When Se$_2$S (P1) (-3.6% biaxial strain in the (001) plane) is calculated with HSE06+D3, the average electron effective mass is 0.43 m_0.
When C$_8$H$_4$N$_2$S$_2$ (P2$_1$/c) (at 6 GPa) is calculated with r²SCAN+D4, the average volume per atom is 9 A^3/atom. In the lab, C8H4N2S2 (P21/c) at ambient pressure shows a volume of 11.69 Å³/atom (153 K, diffraction).